DFT results

Task: estimate the DFT-PBEsol result for Sr2PdGa3 (space group P-6m2).
Answer: lattice constant a 4.313 Å, lattice constant c 9.096 Å, density 5.561 g/cm³, mean distance to the nearest neighbour 2.769 Å and mean distance from Ga to its 3 nearest neighbours 2.490 Å

Task: estimate the DFT-r2SCAN result for ZrV5 (space group P2/m).
Answer: lattice constant a 4.457 Å, lattice constant b 3.077 Å, lattice constant c 6.865 Å, density 6.451 g/cm³, mean distance to the nearest neighbour 2.529 Å and mean distance from Zr to its 14 nearest neighbours 2.921 Å

Q: What does DFT-r2SCAN give for CoGe2 (space group Cmce)?
A: The lattice constant a is 10.79 Å, the lattice constant b is 5.603 Å, the lattice constant c is 5.606 Å, the density is 8.003 g/cm³, the mean distance to the nearest neighbour is 2.447 Å and the shortest distance from Co to its first shell of neighbours is 2.441 Å.
Experimentally, CoGe2 (face-centered orthorhombic) has a density of 7.5 g/cm³.

Q: What does DFT-r2SCAN give for SrIrZn2 (space group R3m) (biaxially strained by -1.5% in the (0001) plane)?
A: The lattice constant a is 4.291 Å, the lattice constant c is 16.27 Å, the density is 7.883 g/cm³, the mean distance to the nearest neighbour is 2.652 Å, the shortest distance from Sr to its first shell of neighbours is 3.067 Å and the longest distance from Sr to its first shell of neighbours is 3.419 Å.

Task: estimate the DFT-r2SCAN result for K3RbGe2As4 (space group Cm).
Answer: lattice constant a 15.26 Å, lattice constant b 6.579 Å, lattice constant c 7.112 Å, density 3.397 g/cm³, mean distance to the nearest neighbour 2.858 Å and β of the conventional cell 117.5 °

Q: What does r2SCAN+D3(BJ) give for Mo2ReS5Te (space group Cm)?
A: The lattice constant a is 17.02 Å, the lattice constant b is 3.206 Å, the lattice constant c is 6.588 Å, the density is 6.387 g/cm³, the mean distance to the nearest neighbour is 2.411 Å and the β of the conventional cell is 105.5 °.

Q: What does DFT-r2SCAN give for LiScRhSb (space group F-43m)?
A: The lattice constant a is 6.412 Å, the density is 6.969 g/cm³ and the mean distance to the nearest neighbour is 2.776 Å.

Task: estimate the DFT-r2SCAN result for ScAlCO (space group P6_3mc).
Answer: lattice constant a 3.248 Å, lattice constant c 10.19 Å, density 3.565 g/cm³, mean distance to the nearest neighbour 1.949 Å, shortest distance from C to its first shell of neighbours 2.038 Å and longest distance from C to its first shell of neighbours 2.038 Å

Q: What does DFT-r2SCAN give for FeAl (space group Imma)?
A: The lattice constant a is 3.132 Å, the lattice constant b is 4.013 Å, the lattice constant c is 8.097 Å, the density is 5.406 g/cm³, the mean distance to the nearest neighbour is 2.474 Å and the shortest distance from Fe to its first shell of neighbours is 2.396 Å.
When FeAl (Pm-3m) is measured, the density is 5.6 g/cm³.

Q: What does DFT-r2SCAN give for BAl2N3 (space group Cc) (-1% biaxial strain in the (100) plane)?
A: The lattice constant a is 5.042 Å, the lattice constant b is 8.720 Å, the lattice constant c is 4.956 Å, the density is 3.423 g/cm³, the mean distance to the nearest neighbour is 1.681 Å and the shortest distance from N to its first shell of neighbours is 1.584 Å.

Q: What does DFT-r2SCAN give for KRhF6 (space group R-3) (pressure: 15 GPa)?
A: The lattice constant a is 6.789 Å, the lattice constant c is 6.531 Å, the density is 4.891 g/cm³, the mean distance to the nearest neighbour is 1.937 Å, the shortest distance from Rh to its first shell of neighbours is 1.849 Å and the longest distance from Rh to its first shell of neighbours is 1.849 Å.
As measured, KRhF6 (R-3) at ambient pressure has a = 7.46 Å (powder XRD).

Task: estimate the DFT-r2SCAN result for B3N2As (space group I-4m2).
Answer: lattice constant a 2.846 Å, lattice constant c 12.15 Å, density 4.570 g/cm³, mean distance to the nearest neighbour 1.707 Å, shortest distance from N to its first shell of neighbours 1.657 Å and longest distance from N to its first shell of neighbours 1.659 Å

Task: estimate the DFT-r2SCAN result for c-BAs (pressure: 12 GPa).
Answer: lattice constant a 4.668 Å, density 5.598 g/cm³, mean distance to the nearest neighbour 2.021 Å, shortest distance from B to its first shell of neighbours 2.021 Å, longest distance from B to its first shell of neighbours 2.021 Å and change in volume -7.080 %
Experimentally, BAs (F-43m) at ambient pressure has a density of 5.22 g/cm³. Experimentally, BAs (cubic, F-43m) at ambient pressure has a = 4.777 Å (298 K).

Task: estimate the DFT-r2SCAN result for Ir4Cu3 (space group R3).
Answer: lattice constant a 6.999 Å, lattice constant c 6.548 Å, density 17.20 g/cm³, mean distance to the nearest neighbour 2.616 Å, shortest distance from Ir to its first shell of neighbours 2.629 Å and longest distance from Ir to its first shell of neighbours 2.676 Å

Task: estimate the DFT-r2SCAN result for fluorite-type PtIn2 (biaxially strained by -1.2% in the (111) plane).
Answer: lattice constant a 6.384 Å, density 10.85 g/cm³, mean distance to the nearest neighbour 2.757 Å, shortest distance from Pt to its first shell of neighbours 2.757 Å, longest distance from Pt to its first shell of neighbours 2.787 Å and strain normal to the (111) plane 1.360 %
In experiments on unstrained PtIn2 (CaF2 type, Fm-3m), a = 6.36 Å. In experiments on unstrained PtIn2 (damiaoite, Fm-3m), the density is 10.94 g/cm³.

Q: What does r2SCAN+D3(BJ) give for Hf3Se2 (space group I4/mmm) (+0.5% uniaxial strain along [110])?
A: The lattice constant a is 3.544 Å, the lattice constant c is 16.77 Å, the density is 10.93 g/cm³, the mean distance to the nearest neighbour is 2.735 Å, the shortest distance from Se to its first shell of neighbours is 2.707 Å and the longest distance from Se to its first shell of neighbours is 2.845 Å.

Q: What does r2SCAN+D3(BJ) give for ZrTeS4 (space group P2/m)?
A: The lattice constant a is 5.834 Å, the lattice constant b is 3.724 Å, the lattice constant c is 6.563 Å, the density is 4.043 g/cm³, the mean distance to the nearest neighbour is 2.587 Å and the β of the conventional cell is 90.52 °.

Q: What does DFT-r2SCAN give for NbV3Ni8 (space group Immm)?
A: The lattice constant a is 4.284 Å, the lattice constant b is 7.661 Å, the lattice constant c is 8.576 Å, the density is 8.440 g/cm³, the mean distance to the nearest neighbour is 2.445 Å and the shortest distance from Nb to its first shell of neighbours is 2.490 Å.

Q: What does DFT-r2SCAN give for ZrFeRhGa (space group F-43m) (pressure: 3 GPa)?
A: The lattice constant a is 6.121 Å, the density is 9.259 g/cm³, the mean distance to the nearest neighbour is 2.651 Å, the shortest distance from Fe to its first shell of neighbours is 2.651 Å, the longest distance from Fe to its first shell of neighbours is 2.651 Å and the change in volume is -1.497 %.

Q: What does DFT-r2SCAN give for SnGe5Si2 (space group I-4)?
A: The lattice constant a is 5.722 Å, the lattice constant c is 11.41 Å, the density is 4.783 g/cm³ and the mean distance to the nearest neighbour is 2.439 Å.

Q: What does DFT-r2SCAN give for ordered Sr0.5Ca0.5S (space group R-3m) (biaxially strained by +1% in the (10-10) plane)?
A: The lattice constant a is 4.144 Å, the lattice constant c is 20.57 Å, the density is 3.097 g/cm³, the mean distance to the nearest neighbour is 2.914 Å, the shortest distance from S to its first shell of neighbours is 2.887 Å and the longest distance from S to its first shell of neighbours is 3.009 Å.

Task: estimate the DFT-r2SCAN result for MgCdZnSe3 (space group Cm).
Answer: lattice constant a 13.87 Å, lattice constant b 4.167 Å, lattice constant c 5.931 Å, density 4.703 g/cm³, mean distance to the nearest neighbour 2.509 Å and mean distance from Se to its 4 nearest neighbours 2.562 Å

Task: estimate the DFT-r2SCAN result for Cu2CdSnS2Se2 (space group C2).
Answer: lattice constant a 12.51 Å, lattice constant b 5.706 Å, lattice constant c 5.722 Å, density 5.282 g/cm³, mean distance to the nearest neighbour 2.381 Å and β of the conventional cell 116.7 °

Task: estimate the DFT-r2SCAN result for Zr4RuRh (space group P4/mmm).
Answer: lattice constant a 3.298 Å, lattice constant c 10.56 Å, density 8.221 g/cm³, mean distance to the nearest neighbour 2.839 Å and mean distance from Ru to its 8 nearest neighbours 2.833 Å

Q: What does DFT-r2SCAN give for BaRh2GeAs (space group I4mm) (-1.5% biaxial strain in the (001) plane)?
A: The lattice constant a is 4.034 Å, the lattice constant c is 13.12 Å, the density is 7.633 g/cm³, the mean distance to the nearest neighbour is 2.622 Å, the shortest distance from Ba to its first shell of neighbours is 3.425 Å and the longest distance from Ba to its first shell of neighbours is 4.034 Å.

Task: estimate the DFT-r2SCAN result for Mg2ZnO3 (space group I4/mmm) (under uniaxial strain of -1.2% in the [110] direction).
Answer: lattice constant a 2.977 Å, lattice constant c 12.70 Å, density 4.780 g/cm³, mean distance to the nearest neighbour 2.089 Å, shortest distance from Zn to its first shell of neighbours 2.088 Å and longest distance from Zn to its first shell of neighbours 2.140 Å

Task: estimate the DFT-r2SCAN result for LiCdInSe3 (space group Cm) (biaxially strained by +2.4% in the (001) plane).
Answer: lattice constant a 14.43 Å, lattice constant b 4.337 Å, lattice constant c 5.852 Å, density 4.718 g/cm³, mean distance to the nearest neighbour 2.581 Å and shortest distance from Se to its first shell of neighbours 2.526 Å

Q: What does DFT-r2SCAN give for LaPdZn2Al (space group Imm2)?
A: The lattice constant a is 4.169 Å, the lattice constant b is 4.321 Å, the lattice constant c is 10.94 Å, the density is 6.792 g/cm³ and the mean distance to the nearest neighbour is 2.675 Å.

Q: What does DFT-r2SCAN give for Ba2CuO3 (space group Immm) (biaxially strained by -1.5% in the (001) plane)?
A: The lattice constant a is 3.744 Å, the lattice constant b is 4.055 Å, the lattice constant c is 13.21 Å, the density is 6.397 g/cm³, the mean distance to the nearest neighbour is 2.195 Å and the shortest distance from O to its first shell of neighbours is 1.927 Å.

Task: estimate the DFT-HSE06 result for MgSnPAs (space group Cc).
Answer: lattice constant a 8.479 Å, lattice constant b 8.480 Å, lattice constant c 7.199 Å, density 3.936 g/cm³, mean distance to the nearest neighbour 2.548 Å and β of the conventional cell 125.8 °

Task: estimate the DFT-HSE06 result for ordered Rb0.5K2.5P (space group P3m1) (biaxially strained by +1.5% in the (0001) plane).
Answer: lattice constant a 5.801 Å, lattice constant c 10.17 Å, density 1.921 g/cm³, mean distance to the nearest neighbour 3.334 Å, shortest distance from K to its first shell of neighbours 3.277 Å and longest distance from K to its first shell of neighbours 3.795 Å

Task: estimate the DFT-r2SCAN result for Rh2Cu3 (space group I4/mmm) (pressure: 4 GPa).
Answer: lattice constant a 2.638 Å, lattice constant c 17.71 Å, density 10.68 g/cm³, mean distance to the nearest neighbour 2.549 Å, shortest distance from Cu to its first shell of neighbours 2.481 Å and longest distance from Cu to its first shell of neighbours 2.638 Å